We ran AM05 on GdNi (No. 63) and found that its atomic volume is 19.5 Å³/atom. Measurements on it find a volume of 20.66 Å³/atom (diffraction). We ran optB88-vdW on fcc elemental lead and found that its atomic volume is 31.7 Å³/atom. Experiment gives it a volume of 30.33 Å³/atom (diffraction). When Bi2Fe4O9 (Pbam) is calculated with RPBE, the atomic volume is 14.6 Å³/atom. When it is measured, the volume is 13.34 Å³/atom (diffraction). When Sc5Sn3 (No. 193) is calculated with r2SCAN0, the atomic volume is 23.2 Å³/atom. When it is measured, the volume is 22.85 Å³/atom (diffraction). When strontium dioxide (No. 139) is calculated with rVV10, the atomic volume is 14.3 Å³/atom. Experimentally, it has a volume of 13.76 Å³/atom (diffraction). When Tb3Fe5O12 (Ia-3d) is calculated with LAK, the atomic volume is 12.2 Å³/atom. As measured, it has a volume of 12.02 Å³/atom (diffraction). When nickel sulphate (No. 63) is calculated with B3LYP, the atomic volume is 11.2 Å³/atom. Experimentally, NiSO4 (Cmcm) has a volume of 10.68 Å³/atom (diffraction). When Pb2VO2(SeO3)2Cl (No. 4) is calculated with RPBE (remark: it relaxed far from the starting structure), the atomic volume is 19.8 Å³/atom. As measured, Pb2VO2(SeO3)2Cl (P21) has a volume of 15.75 Å³/atom (293 K, diffraction). We ran MS2 on chalcopyrite copper aluminium disulphide and found that its atomic volume is 18.3 Å³/atom. Measurements on it find a volume of 18.57 Å³/atom (diffraction). When α-germanium(II) selenide (No. 62) is calculated with PBE, the atomic volume is 24.6 Å³/atom. As measured, it has a volume of 22.91 Å³/atom (diffraction). When PdTe2 (P-3m1) is calculated with SCAN, the atomic volume is 23.9 Å³/atom. As measured, it has a volume of 23.90 Å³/atom (113 K, diffraction). We ran BLYP on Ruddlesden–Popper Sr3Ti2O7 and found that its atomic volume is 13.6 Å³/atom. In the lab, Sr3Ti2O7 (I4/mmm) shows a volume of 12.92 Å³/atom (diffraction). We ran r2SCAN+rVV10 on C15 CsBi2 and found that its atomic volume is 37.9 Å³/atom. We ran optB86b-vdW on Yb2CdS4 (No. 227) and found that its atomic volume is 24.4 Å³/atom. As measured, it has a volume of 24.24 Å³/atom (diffraction). When chromous orthosilicate (No. 70) is calculated with r2SCAN0, the atomic volume is 10.9 Å³/atom. In experiments on it, the volume is 10.89 Å³/atom (diffraction). We ran SCAN on matlockite-type lanthanum oxide chloride and found that its atomic volume is 19.4 Å³/atom. Experimentally, it has a volume of 19.47 Å³/atom (293 K, diffraction). When orthorhombic germanium(II) sulfide is calculated with PBEsol, the atomic volume is 19.6 Å³/atom. Measurements on GeS (Pnma) find a volume of 20.48 Å³/atom (diffraction). We ran revTPSS on rhombohedral nickel sulphide and found that its atomic volume is 13.4 Å³/atom. Experiment gives it a volume of 14.02 Å³/atom (diffraction). We ran revPBE on sodium lutetium sulfide (No. 166) and found that its atomic volume is 22.8 Å³/atom. As measured, it has a volume of 21.49 Å³/atom (293 K, diffraction). We ran r²SCAN on rock-salt thorium(IV) carbide and found that its atomic volume is 19.3 Å³/atom. When hausmannite (trimanganese tetroxide) is calculated with RPBE, the atomic volume is 11.8 Å³/atom. As measured, Mn3O4 (I41/amd) has a volume of 11.21 Å³/atom (diffraction). When CsSc(SeO3)2 (No. 62) is calculated with LAK, the atomic volume is 17.5 Å³/atom. Experimentally, CsSc(SeO3)2 (Pnma) has a volume of 17.12 Å³/atom (298 K, diffraction). When Ni2HfGa (Fm-3m) is calculated with PBE, the atomic volume is 14.1 Å³/atom. Experimentally, Ni2HfGa (Fm-3m) has a volume of 13.81 Å³/atom (diffraction). We ran PBEsol on TiAu2 (No. 139) and found that its atomic volume is 16.4 Å³/atom. When it is measured, the volume is 16.74 Å³/atom (diffraction). We ran optB86b-vdW on Li2In2SiSe6 (No. 9) and found that its atomic volume is 25.3 Å³/atom. Measurements on it find a volume of 25.07 Å³/atom (296 K, diffraction). We ran AM05 on chromium dichloride (No. 58) and found that its atomic volume is 24.4 Å³/atom. Experimentally, it has a volume of 22.88 Å³/atom (diffraction). When tolbachite (CuCl2) (C2/m) is calculated with revTPSS (remark: it relaxed far from the starting structure), the atomic volume is 28.4 Å³/atom. Measurements on it find a volume of 21.92 Å³/atom (diffraction). We ran vdW-DF2 on TaV2 Laves phase (No. 227) and found that its atomic volume is 15.8 Å³/atom. Experiment gives it a volume of 15.29 Å³/atom (diffraction). When CuAl2-type iron digermanide is calculated with MS2, the atomic volume is 13.7 Å³/atom. We ran vdW-DF3-opt2 on rock-salt terbium(III) nitride and found that its atomic volume is 14.8 Å³/atom. As measured, it has a volume of 15.01 Å³/atom (diffraction). We ran MACE-MPA-0 (a learned potential that was trained on PBE), at its own relaxed structure and not DFT's on hexagonal Mn5Si3 (P63/mcm) and found that its atomic volume is 11.8 Å³/atom. Experimentally, it has a volume of 12.38 Å³/atom (diffraction). When B20 PtAl (No. 198) is calculated with PBEsol, the atomic volume is 14.4 Å³/atom.